Calculated properties

compound & space group & case & expt. & functional & average volume per atom [Å^3/atom] \\
\hline
YAl$_{3}$N$_{4}$ (yttrium aluminum nitride) & Cm, #8 & - & - & PET-OMAD-S (machine-learned potential) & 12.2 \\
Ti-Nb-Al compound Ti$_{4}$Nb$_{3}$Al$_{9}$ & P4/mmm, #123 & (001) biaxial strain, ε = -3% & - & DFT (PBEsol) & 15.4 \\
YSc$_{2}$InN$_{4}$ (yttrium scandium indium nitride) & P2/m, #10 & (001) biaxial strain, ε = +3.6% & - & DFT (PBEsol) & 13.0 \\
Ru-Co-Ni-Al compound Ru$_{2}$CoNiAl$_{4}$ & Cmmm, #65 & (001) biaxial strain, ε = -3% & - & DFT (PBEsol) & 12.0 \\
HfZr$_{2}$Se$_{6}$ (hafnium zirconium selenide) & P$\bar{3}$m1, #164 & - & - & DFT (PBEsol) & 22.6 \\
GaAlO$_{3}$ (gallium aluminum oxide) & Cm, #8 & (100) biaxial strain, ε = -1.6% & - & MACE-MPA-0 (machine-learned potential) & 10.1 \\
stannite Cu$_{2}$CdSnSe$_{4}$ & - & (001) biaxial strain, ε = -0.5% & unstrained Cu2CdSnSe4 (I-42m): volume 24.26 Å³/atom (diffraction) & DFT (PBEsol) & 23.9 \\
AgCl & F-43m & +2% uniaxial strain along [110] & unstrained AgCl (Fm-3m): volume 21.33 Å³/atom (diffraction) & RPBE & 30.1 \\
WC-type NbN & - & [1$\bar{1}$00] axis strained uniaxially by +1% & unstrained NbN (P-6m2): volume 10.44 Å³/atom (diffraction) & DFT (PBE) & 11.0 \\
Ca-Ag compound CaAg & Cmcm, #63 & (001) biaxial strain, ε = -0.5% & unstrained CaAg (Cmcm): volume 27.22 Å³/atom (diffraction) & DFT-LDA & 24.6 \\
In$_{2}$Ga$_{4}$PAs$_{5}$ & Pm, #6 & - & - & DFT (PBE) & 25.1 \\
A15 Ti3Ir & Pm-3n & - & volume 15.71 Å³/atom (diffraction) & DFT (PBE) & 15.8 \\